Computed values

HSE06 run on Ba2AlNbO6 (Fm-3m) (remark: doubtful) finished: directionally averaged hole effective mass (harmonic mean) = 1.200 m₀
r2SCAN run on MgS (P4_2/mnm), pressure: 2 GPa finished: atomic volume = 22.7 Å³/atom [experimental value: MgS (Fm-3m) at ambient pressure: volume = 17.61 Å³/atom (diffraction)]
PBEsol run on LaPd2Ga (P6_3/mmc) (remark: without LO-TO splitting) finished: top zone-centre optical mode = 188 cm⁻¹
PBEsol run on Ga2AlAs3 (P31m) finished: vt (polycrystal) = 2.929 km s⁻¹, θD from the mean sound velocity = 342.1 K
HSE06 run on Pb2AlNbO6 (I4/m) finished: atomic volume = 12.0 Å³/atom
PBEsol run on MgLaPd2Ga (I-4m2) (remark: without LO-TO splitting) finished: top zone-centre optical mode = 273 cm⁻¹
SOGGA run on Sn3PbF4Br4 (Cm) finished: conduction-band effective mass = 0.32 m₀
r²SCAN+D3(BJ) run on Pt5Al (P-62m) finished: ΔHf = -0.40 eV per atom
PBEsol run on CaPdAlSi2 (I-4m2) finished: resistivity–mean free path product in the basal plane = 18.16 10⁻¹⁶ Ω m², c-axis resistivity–mean free path product = 23.68 10⁻¹⁶ Ω m², VRH Poisson's ratio = 0.269, speed of sound (longitudinal, polycrystalline) = 6.320 km s⁻¹, vt (polycrystal) = 3.555 km s⁻¹, θD from the mean sound velocity = 456.1 K
PBEsol run on Mg4ZnS5 (I-4m2) finished: bulk modulus K = 61 GPa
SCAN+rVV10 run on SO2 (P212121) finished: atomic volume = 16.2 Å³/atom [experimental value: SO2 (Aea2): volume = 18.45 Å³/atom (143 K, diffraction)]
rVV10 run on ordered Sr0.25Ca0.75Te0.5S0.5 (Cmmm), biaxially strained by +1.5% in the (001) plane finished: computed minimum direct band gap = 1.712 eV
r2SCAN run on LaScTa2O8 (C2), biaxially strained by -3% in the (100) plane finished: atomic volume = 12.0 Å³/atom
LAK run on Mg6AgZn (I4/mmm) finished: computed Eg = 0.00 eV
HSE06 run on LuZr3 (Pmm2) (remark: doubtful: the average over energy may be far from the value at the Fermi level itself, and can even change the other way) finished: electronic density of states near the Fermi level (within about 0.2 eV) = 0.614 states/eV per atom, mean Fermi velocity ⟨vF⟩ = 3.762 10⁵ m/s
PBEsol run on Zn3CdO2S2 (C2), +2% biaxial strain in the (001) plane (remark: without LO-TO splitting) finished: top zone-centre optical mode = 447 cm⁻¹
rVV10 run on ScV3O4Cl4 (Fmm2) finished: atomic volume = 17.0 Å³/atom
MS0 run on ScHfZnGa (P4mm) finished: ΔHf = -0.44 eV per atom
Hartree-Fock run on HfSe (I4_1md) (remark: doubtful) finished: computed minimum direct band gap = 4.255 eV
LDA run on PdCuIn2 (Fm-3m) finished: ΔHf = -0.22 eV per atom
HSE06+D3(BJ) run on BiSb3Te4S2 (Pm) finished: computed Eg = 0.25 eV
HSE06 run on SnGe5S2Te4 (Cm), [100] axis strained uniaxially by -1% finished: computed minimum direct band gap = 0.814 eV, E_strain = 0.397 meV/atom, uniaxial stress (+ tensile, − compressive) = -0.486 GPa
MACE-MPA-0 (machine-learned potential) run on ScAuO3 (Cmmm) finished: bulk modulus K = 122 GPa
PBEsol run on Lu2OSeF2 (R-3m), biaxially strained by +2% in the (11-20) plane (remark: without LO-TO splitting) finished: top zone-centre optical mode = 514 cm⁻¹
r2SCAN run on CaSc3N (Pm-3m) finished: atomic volume = 20.5 Å³/atom
PBEsol run on YSc2InN4 (P4/mmm) finished: conduction-band effective mass = 0.10 m₀
HSE06 run on GaSb (R-3m) (remark: doubtful: it includes the strain energy of another functional's geometry) finished: ΔE relative to the ZB phase = 90.64 meV/atom
DD-RSH-CAM+SOC run on LuGaO3 (R32), cell parameters taken from ScGaO3 finished: computed Eg = 7.18 eV
HSE06 run on TaVSn2 (Imm2) finished: atomic volume = 21.4 Å³/atom
r2SCAN run on CdGeIn4O8 (R3m) finished: θD from the mean sound velocity = 269.4 K
r²SCAN-L run on Hf4CN3 (P-3m1) finished: ΔHf = -1.62 eV per atom
PBEsol run on Cd3SeSTe (C222_1) finished: ΔHf = -0.51 eV per atom